triclinic C26H10N4 (space group No. 2), external pressure of 6 GPa by PET-OMat-S+D3(BJ) (machine-learned potential) → V/N 8.5 Å³ per atom [lab value: C26H10N4 (P-1) at ambient pressure: volume = 12.45 Å³/atom (100 K, diffraction)]
tetragonal hafnium tantalum zirconium germanide (HfTaZr2Ge2) (space group No. 99) by HSE06 → V/N 18.8 Å³ per atom